the RPA on the volume (on r2SCAN's orbitals) predicts that TlGe3SbTe5 (space group R3m) has a V_RPA of 29.32 Å³/atom. DFT-r2SCAN gives PtSi3P2 (space group P1) a cell volume per atom of 17.1 Å³/atom. DFT-HSE06 gives YNb2O5N (space group Pnma) a calculated band gap of 3.36 eV. DFT-r2SCAN predicts that the Fe8Al (101) surface (space group I4/mmm) has a work function φ of 4.03 eV. r2SCAN+rVV10 gives huntite CaMg3(CO3)4 a cell volume per atom of 10.0 Å³/atom. Experiment gives CaMg3(CO3)4 (R32) a volume of 10.20 Å³/atom (diffraction). r2SCAN+rVV10 gives KHS3 (space group P21) a calculated band gap of 2.04 eV. DFT-r2SCAN predicts that the (100) surface of ScF3 (space group Pm-3m) has an ionisation energy of 10.04 eV. DFT-r2SCAN gives the Mn2Al5 (0001) surface (space group P63/mmc) an E_surf of 1.62 J m-2. DFT-r2SCAN predicts that Ba3Ti2O6 (space group I4/mmm) has a volumetric mass density of 5.80 g/cm³, an E_compound − E_competing phases of 48 meV/atom, an atomisation energy per atom of 6.05 eV atom⁻¹ and a N(EF) of 0.29 per eV per atom. DFT-r2SCAN gives fluorite cadmium fluoride (space group Fm-3m) a heat of formation of -2.50 eV atom⁻¹. In experiments on CdF2 (Fm-3m), the formation enthalpy is -700 kJ/mol (298 K, thermochemical tables). DFT-r2SCAN predicts that YZr2N3 (space group I4/mmm) has a net magnetic moment μ of 0.00 μ_B/atom. DFT-r2SCAN predicts that MgZnSn (space group F-43m) has a volumetric mass density of 5.34 g/cm³, an E_compound − E_competing phases of 23 meV/atom, an atomisation energy per atom of 2.27 eV atom⁻¹ and a N(EF) of 0.19 per eV per atom. r2SCAN+U predicts that the NiAsO3 (10-10) surface (space group P-31m) has an E_surf of 0.82 J m-2. r2SCAN+U gives rutile manganese(II) fluoride a shear modulus G of 30 GPa and a Young's modulus (Y) of 80 GPa. When it is measured, the shear modulus is 30.84 GPa (rutile, 298 K, Hill average from single-crystal elastic constants, resonance). DFT-r2SCAN gives the K2HgSnTe4 (211) surface (space group I-42m) an E_surf of 0.26 J m-2. DFT-r2SCAN gives Cu2InAlSe3S (space group P1) a shear modulus G of 28 GPa and a Young's modulus (Y) of 74 GPa.